DFT results

Compound  Space group  System  observed  Method  Workfunction [eV]
Zn3AuLa  Cmcm  (001) facet, terminated by a half layer of Zn over LaAuZn  -  r2SCAN  3.73
Pt3IrSi4  Pm  (100) facet, terminated by Si over IrPt, Si and Si  -  r2SCAN  5.14
SrRhGe3  I4mm  (001) surface, ending in Sr over Ge  -  r2SCAN  2.33
LaScCu2Si2  P-3m1  (10-10) surface, ending in CuSi over LaSc  -  r2SCAN  4.23
CuFe2Ge2  Pmma  (001) facet, terminated by Ge over 2 Fe  -  r2SCAN  4.58
AgCu4Sm  F-43m  (110) facet, terminated by a half layer of Cu over SmCu2Ag  -  r2SCAN  3.87
Mo  -  (110) facet, terminated by Mo over Mo  work function = 4.95 eV ((110) face)  r2SCAN  4.58
Sc8Se  P-62m  (11-20) surface, ending in half a plane of Sc over 2 Sc  -  r2SCAN  3.21